Calculated properties

crystal & symmetry & functional & remark & mean atomic volume [Å^3/atom] & observed \\
\hline
rhombohedral AuCoS2 & R-3m, No. 166 & DFT-PBEsol & - & 16.3 & - \\
tetragonal Pd4As & P-42_1c, No. 114 & PET-OMat-S (machine-learned potential) & - & 15.9 & - \\
orthorhombic Hf5W & Cmmm, No. 65 & PET-MAD-S 1.6 (machine-learned potential) & - & 21.1 & - \\
orthorhombic FrHO & Cmc2_1, No. 36 & DFT-PBEsol & - & 18.7 & - \\
hexagonal SrLiSn & P-6m2, No. 187 & r²SCAN+SOC & - & 28.5 & - \\
orthorhombic CaPbCu2As2F2 & Imma, No. 74 & hybrid DFT (HSE06) & - & 17.7 & - \\
rhombohedral Pt4Au4MgAg7 & R3m, No. 160 & EAM (force field) & - & 16.3 & - \\
tetragonal La2Ni3PtSi3Ge & P-4m2, No. 115 & DFT (r2SCAN) & - & 16.8 & - \\
CaPbMo2O8 & I-4 & hybrid DFT (HSE06) & - & 14.2 & - \\
GaAlSeS & P3m1 & HSE06+D3 & - & 23.6 & - \\
orthorhombic caesium lead bromide & - & hybrid DFT (HSE06) & - & 39.5 & volume = 39.83 Å³/atom (diffraction) \\
SrCa3Ag3Pd & Pmm2 & DFT (r2SCAN) & - & 25.3 & - \\
monoclinic ordered Ga0.4In0.6P0.4Sb0.6 & Cm, No. 8 & DFT (r2SCAN) & - & 28.8 & - \\
Hg2SeTe & P3m1 & DFT-PBEsol & - & 31.8 & - \\
rhombohedral SrAuAg2 & R3m, No. 160 & DFT-PBEsol & - & 23.8 & - \\
tetragonal ordered SrZn2Ge0.5Si1.5 & P-4m2, No. 115 & PET-OMAD-S (machine-learned potential) & - & 18.9 & - \\
orthorhombic Na2PtS2 & Immm, No. 71 & DFT (LDA) & - & 19.0 & - \\
orthorhombic Ga2SiO5 & Cmcm, No. 63 & DFT-PBEsol & - & 10.1 & - \\
Ca4H2F2BrCl3 & Fmm2 & r²SCAN+D3(BJ) & - & 17.3 & - \\
rhombohedral MgYSc2Zn4 & R-3m, No. 166 & DFT-PBEsol & - & 18.7 & - \\
VSnO4 & Cmmm & SevenNet-0 (machine-learned potential) & - & 11.4 & - \\
monoclinic ordered Sr0.75Ca0.25ZrN2 & C2/m, No. 12 & DFT-PBEsol & - & 13.9 & - \\
hexagonal HoCuPb & P6_3mc, No. 186 & MACE-MPA-0 (machine-learned potential) & - & 22.6 & - \\
rhombohedral ScI3 (scandium(III) iodide) & R-3, No. 148 & r²SCAN+D3(BJ)-ATM+SOC & - & 38.6 & - \\
Na2SrO2 & P-3m1 & MACE-MPA-0+D3(BJ) (machine-learned potential) & - & 15.1 & - \\
orthorhombic TaWN2 & Cmc2_1, No. 36 & DFT-PBEsol & - & 10.3 & - \\
orthorhombic Ni3GeSe4 & Amm2, No. 38 & DFT (r2SCAN) & - & 19.7 & - \\
monoclinic Hg2Zn4SSe5 & Cm, No. 8 & DFT-PBEsol & - & 23.9 & - \\
monoclinic ordered Al0.25Ga0.75Te0.75S0.25 & Cm, No. 8 & rev-vdW-DF2 & - & 28.3 & - \\
triclinic Rh2Pd13 & P-1, No. 2 & DFT-PBEsol & - & 14.4 & - \\
tetragonal Mn2Co4Ga2C & I4/mmm, No. 139 & DFT (r2SCAN) & doubtful: it relaxed to a cell whose proportions differ from the given one's by over 8% & 11.2 & - \\
Hf3Zn2 & P4/mmm & DFT-PBEsol & - & 18.2 & - \\